Crystal & Symmetry & Case & Method & Remark & Atomic volume [A^3/atom] & experiment \\
\hline
half-Heusler LiZnAs & - & - & r²SCAN+D3(BJ) & - & 16.8 & - \\
cubic PbGe & #216 & at 4 GPa & PW91 & - & 31.2 & - \\
trigonal GeSn$_{5}$ & #156 & -3% uniaxial strain along [0001] & RPBE & - & 35.5 & - \\
tetragonal PbGa & #119 & - & optB86b-vdW & - & 25.8 & - \\
α-Zr & - & - & PET-OMat-S (machine-learned potential) & - & 23.4 & volume 23.28 Å³/atom (diffraction) \\
hexagonal Co$_{2}$Ge & #194 & - & GGA-PBE & - & 11.5 & - \\
rhombohedral ordered In$_{0.4}$Al$_{0.6}$Bi & #160 & - & PET-OMat-S (machine-learned potential) & - & 36.2 & - \\
rhombohedral In$_{4}$NAs$_{3}$ & #160 & - & GFN1-xTB (tight binding) & - & 24.6 & - \\
ZnGa6SiN8 & P-42m & - & GGA-PBEsol & - & 11.1 & - \\
tetragonal ordered Ga$_{0.125}$Al$_{0.875}$As & #115 & - & GGA-PBE & - & 23.6 & - \\
monoclinic Ti$_{4}$Pt$_{3}$NiSi$_{8}$ & #6 & +1% uniaxial strain along [001] & PET-OMat-S (machine-learned potential) & - & 15.4 & - \\
trigonal Sc$_{3}$Al$_{2}$BN$_{6}$ & #156 & - & r²SCAN & - & 11.8 & - \\
tetragonal Mn$_{3}$Co$_{3}$Pt$_{2}$ & #99 & - & r²SCAN & not the ground state & 13.5 & - \\
rhombohedral Sb$_{2}$S$_{3}$ & #166 & - & PET-OMAD-S+D3(BJ) (machine-learned potential) & - & 22.3 & Sb2S3 (Pnma): volume 24.33 Å³/atom (225 K, diffraction) \\
orthorhombic Ni$_{3}$AgCu$_{2}$In$_{2}$ & #25 & - & GGA-PBE & - & 14.5 & - \\
tetragonal ordered Ga$_{0.25}$Sc$_{0.75}$N & #139 & - & PET-OMat-S (machine-learned potential) & - & 11.2 & - \\
Pb2CdSe3 & P-3m1 & - & RPBE & - & 29.3 & - \\
HfWSbP & Imm2 & -1.2% biaxial strain in the (001) plane & GGA-PBE & - & 18.7 & - \\
monoclinic IrPd$_{2}$NiSi$_{4}$ & #6 & - & GGA-PBE & - & 14.2 & - \\
orthorhombic HfZrTi$_{2}$S$_{8}$ & #35 & +1% biaxial strain in the (001) plane & GGA-PBE & - & 21.8 & - \\
orthorhombic Ba$_{2}$Y$_{2}$Fe$_{4}$O$_{11}$ & #65 & - & PBE+U & - & 12.8 & - \\
Re2Al & I4/mmm & - & PET-OMAD-S (machine-learned potential) & - & 14.1 & - \\
TiTaNbCo9 & P4mm & - & r²SCAN & - & 11.5 & - \\
monoclinic ordered Ge$_{0.25}$Si$_{0.75}$O$_{2}$ & #10 & +2% uniaxial strain along [100] & rigid-ion Morse (force field) & - & 8.7 & - \\